| Compound | Symmetry | Case | Functional | Volume [Å³/atom] | experimental value |
|---|---|---|---|---|---|
| Zr3TaMoTc3C4 | P4mm, tetragonal | - | r²SCAN | 13.3 | - |
| Ti2O3(SO4) | P2/c, monoclinic | - | r²SCAN+rVV10 | 10.9 | - |
| SiP2O7 | P63/m | - | HSE | 11.7 | SiP2O7 (P21/c): volume 10.88 Å³/atom (diffraction) |
| V3In2Sn5 | Amm2, orthorhombic | - | r²SCAN | 22.1 | - |
| Li3Tc4ON7 | Cmc21 | no spin | r²SCANh | 9.6 | - |
| Ga2TaO3 | Pc, monoclinic | - | r²SCAN | 14.0 | - |
| CaZrSe3 | C2/m, monoclinic | - | r²SCAN | 28.6 | - |
| Ni3HfO5 | P3, trigonal | - | r²SCAN+U | 10.4 | - |
| ZrNb2O5 | P63mc, hexagonal | - | r²SCAN | 10.8 | - |
| NbW2Mn4B4 | I4/mmm, tetragonal | - | r²SCAN | 10.5 | - |
| TiMn2C | P4/nmm, tetragonal | - | r²SCAN | 12.1 | - |
| Sc2SnGe | P21/m, monoclinic | - | r²SCAN | 21.4 | - |
| Ga3Al10O17 | C2/m, monoclinic | - | r²SCAN | 10.5 | - |
| HTB-FeF3 | Cmcm | - | r²SCAN+U | 14.9 | FeF3 (R-3c): volume 12.98 Å³/atom (diffraction) |
| Mg7B | Cmcm, orthorhombic | - | r²SCAN | 20.2 | - |
| SrHfN2 | P4/nmm, tetragonal | - | r²SCAN | 16.7 | - |
| GaMo3N5 | R-3m, rhombohedral | - | r²SCAN | 11.1 | - |
| Sr2NiGa5Si | Cmcm, orthorhombic | - | r²SCAN | 20.1 | - |
| Sc3In2N5 | P-3m1 | - | r²SCAN | 11.9 | - |
| InGe2 | P-3m1, trigonal | - | r²SCAN | 24.6 | - |
| InAl3N4 | P63mc, hexagonal | - | r²SCAN | 11.6 | - |
| AlB8 | P-1, triclinic | - | r²SCAN | 7.9 | - |
| Cs4(CN)I3 | R3m, rhombohedral | - | r²SCAN | 42.2 | - |
| Sr3YFeN4 | P-1, triclinic | - | r²SCAN | 17.1 | - |
| InSiPS2 | P63/mmc | - | r²SCAN+rVV10 | 19.9 | - |
| Ge2MoO7 | P21/c, monoclinic | - | r²SCAN+rVV10 | 10.3 | - |
| HfTi5C6 | C2/m, monoclinic | - | r²SCAN | 10.6 | - |
| YNi2Au3 | P6/mmm, hexagonal | - | r²SCAN | 17.5 | - |
| NiPd3Te | I4/mmm, tetragonal | - | r²SCAN | 16.3 | - |
| LaCu3O6 | P4/mmm, tetragonal | - | r²SCAN | 11.2 | - |
| InWO | P-3 | - | r²SCAN | 16.9 | - |
| CuAu-type MgIn | - | no spin | r²SCAN | 22.7 | MgIn (P4/mmm): volume 23.03 Å³/atom (diffraction) |